Computed values

Ga7NP3Sb3 (R3m, rhombohedral) by r²SCAN+SOC → density of states within about 0.4 eV of the Fermi energy 0.104 states/eV per atom
MgCd7S8 (P3m1) by GGA-PBEsol → Debye temperature (elastic) 225.8 K
BaPd2Cu3 (P6/mmm) by r2SCAN meta-GGA → density of states within about 0.2 eV of the Fermi energy 0.273 states/eV per atom, polarization-averaged intraband plasma energy 4.778 eV, ωp (basal plane) 4.728 eV, ωp ∥ c 4.877 eV, ρ × λ (directional average) 16.24 10⁻¹⁶ Ω m², in-plane ρλ product 15.96 10⁻¹⁶ Ω m²
BeCdSe2 (Cm, monoclinic), -0.75% biaxial strain in the (010) plane by r2SCAN meta-GGA → lattice parameter along the a axis 12.97 Å, cell parameter along the b axis 3.938 Å, c-axis length 7.006 Å, theoretical density 5.245 g cm⁻³, mean nearest-neighbour distance 2.333 Å, shortest Cd–neighbor distance in the first coordination shell 2.616 Å
boron phosphide (BP) (P63/mmc, hexagonal) by GGA-PBEsol → ΔEf 0.68 eV/atom [experiment: BP (cubic, F-43m): formation enthalpy -27.6 kcal/mol (298 K)]
ordered Sc0.5Al0.5N (Pmmn, orthorhombic), +3% uniaxial strain along [100] by GGA-PBEsol → volume per atom 10.0 Å^3/atom
lead sulfide (PbS) (P21/m, monoclinic), at 3 GPa by HSE06 hybrid DFT (remark: without LO-TO splitting) → top zone-centre optical mode 272 cm-1 [experiment: PbS (Fm-3m) at ambient pressure: highest zone-centre phonon 65.04 cm⁻¹ (300 K, zone-centre TO phonon)]
Nb4Ru3Mo2 (P-3m1, trigonal) by r2SCAN meta-GGA → theoretical density 10.02 g cm⁻³, mean nearest-neighbour distance 2.668 Å, lattice parameter along the a axis 4.487 Å, c-axis length 8.242 Å, mean radius of the first coordination shell around the ruthenium site 2.893 Å
SnWS2Te2 (P3m1, trigonal) by r²SCAN+rVV10 → theoretical density 6.813 g cm⁻³, mean nearest-neighbour distance 2.671 Å, lattice parameter along the a axis 3.402 Å, c-axis length 15.12 Å, average Sn-site bond length (3 nearest neighbors) 2.524 Å
CaTi2Pt2 (I4/mmm), on the lattice of CaZr2Pt2 by HSEsol (remark: without LO-TO splitting) → top zone-centre optical mode 238 cm-1
Mg3Cd4S5Se2 (R3m, rhombohedral) by MACE-MPA-0 (machine-learned potential) → Voigt–Reuss–Hill shear modulus 15.65 GPa, polycrystalline Young's modulus (Hill) 42.42 GPa, stiffness matrix element C11 71.90 GPa, stiffness matrix element C12 43.23 GPa, stiffness matrix element C13 32.22 GPa, stiffness matrix element C33 80.33 GPa
ordered In0.5Ga0.5S0.5Te0.5 (P-3m1, trigonal) by PET-MAD-S 1.6+D3(BJ) (machine-learned potential) → Voigt–Reuss–Hill shear modulus 16.76 GPa, polycrystalline Young's modulus (Hill) 42.08 GPa, stiffness matrix element C11 67.30 GPa, stiffness matrix element C12 21.21 GPa, stiffness matrix element C13 13.44 GPa, stiffness matrix element C33 39.15 GPa